Task: estimate the r2SCAN+rVV10 result for Ca3ZnMnO6 [R-3c].
Answer: volume 11.4 Å³/atom

Task: estimate the r2SCAN+rVV10 result for N5Sc4Ta [#71].
Answer: volume 11.0 Å³/atom

Task: estimate the r2SCAN result for Al6Ca4O12S [#217].
Answer: volume 15.9 Å³/atom

Task: estimate the r2SCAN result for CoSiTa [#62].
Answer: volume 13.0 Å³/atom

Q: What does r2SCAN give for Al31C32V64Zn [#187]?
A: The volume is 11.8 Å³/atom.

Task: estimate the PBEsol result for Heusler AlNi2V.
Answer: volume 11.8 Å³/atom

Task: estimate the r2SCAN result for Fe15LiTi16 [#225].
Answer: volume 12.7 Å³/atom

Q: What does HSE06+D3 give for silicon disulfide [#137]?
A: The volume is 20.0 Å³/atom.
Experiment gives SiS2 (I-42d) a volume of 21.34 Å³/atom (diffraction).

Q: What does r2SCAN+rVV10 give for NaRh2Sb [Fm-3m]?
A: The volume is 15.6 Å³/atom.

Task: estimate the r2SCAN+U result for Ca8Mo15NbO32 [#12].
Answer: volume 13.7 Å³/atom

Q: What does PBEsol give for AlHf3N2 [#194]?
A: The volume is 14.0 Å³/atom.

Task: estimate the r2SCAN result for Cu24Mo4PtSe32Ti3 [#8].
Answer: volume 22.1 Å³/atom